Simulation summary

Task: estimate the r2SCAN+rVV10 result for MoO₇Sn₂ (P2₁, no. 4).
Answer: calculated band gap 1.6 eV

Q: What does r2SCAN-L give for N₄Ti₃V (Pm3̄m, no. 221)?
A: The calculated band gap is 0.0 eV.

Task: estimate the hybrid DFT (HSE06) result for Co₂HMnO₆ (Cm, no. 8).
Answer: calculated band gap 0.9 eV

Task: estimate the r2SCAN0 result for CaCl₄Cs₂ (I4/mmm, no. 139).
Answer: calculated band gap 7.5 eV

Task: estimate the DFT (r2SCAN) result for CaTiRhAgBi3 (P21/m).
Answer: calculated band gap 0.0 eV

Q: What does DFT (r2SCAN) give for BMn₅Si₃ (P6₃/mcm, no. 193)?
A: The calculated band gap is 0.0 eV.

As measured, BaMn2Sb2 (I4/mmm) has a band gap of 0.41 eV (tetragonal ThCr2Si2-type, four-probe electrical resistivity).
Q: What does hybrid DFT (HSE06) give for BaMn₂Sb₂ (I4/mmm, no. 139)?
A: The calculated band gap is 0.8 eV.

As measured, Zn2SiO4 (willemite, R-3) has a band gap of 5.4 eV.
Task: estimate the hybrid DFT (HSE06) result for Zn2SiO4-III (Pnma).
Answer: calculated band gap 4.7 eV

Q: What does hybrid DFT (HSE06) give for NiTe₆V₆ (P6̄2m, no. 189)?
A: The calculated band gap is 1.0 eV.

Q: What does hybrid DFT (HSE06) give for Cu₂MgS₄Zr (I4̄, no. 82)?
A: The calculated band gap is 2.6 eV.

Q: What does hybrid DFT (HSE06) give for N₄O₂Sc₄Zr (C2/m, no. 12)?
A: The calculated band gap is 1.9 eV.

Task: estimate the hybrid DFT (HSE06) result for NaAg2F6 (C2/c).
Answer: calculated band gap 2.1 eV

Task: estimate the hybrid DFT (HSE06) result for O₆TeTl₂ (P321, no. 150).
Answer: calculated band gap 1.0 eV

As measured, AgO (P21/c) has a band gap of 1.0 eV (lower end of a quoted experimental range).
Q: What does hybrid DFT (HSE06) give for monoclinic AgO?
A: The calculated band gap is 1.1 eV.

Q: What does r2SCAN+rVV10 give for NbSeO4F (Pmm2)?
A: The calculated band gap is 1.9 eV.

Task: estimate the hybrid DFT (HSE06) result for Ag5Fe3F14 (R-3m).
Answer: calculated band gap 2.2 eV

Q: What does r2SCAN+rVV10 give for AgGaNb₂S₅ (Pca2₁, no. 29)?
A: The calculated band gap is 0.3 eV.

Task: estimate the hybrid DFT (HSE06) result for BaAl2Si2O8 (P-3).
Answer: calculated band gap 6.8 eV

Task: estimate the DFT (r2SCAN) result for Sr2TiSiO6 (P-1).
Answer: calculated band gap 2.3 eV

Q: What does DFT (r2SCAN) give for Ti2MoCr (R-3m)?
A: The calculated band gap is 0.0 eV.

Q: What does hybrid DFT (HSE06) give for Cs₄HgP₂ (R3̄m, no. 166)?
A: The calculated band gap is 1.5 eV.

Q: What does hybrid DFT (HSE06) give for CsO₂Sc (Cmce, no. 64)?
A: The calculated band gap is 4.8 eV.

Q: What does r2SCAN+U give for F₆MoRu (Imma, no. 74)?
A: The calculated band gap is 0.8 eV.

In experiments on V2O5 (Pmmn), the band gap is 2.1 eV.
Q: What does DFT (r2SCAN) give for V2O5 (Cc)?
A: The calculated band gap is 1.9 eV.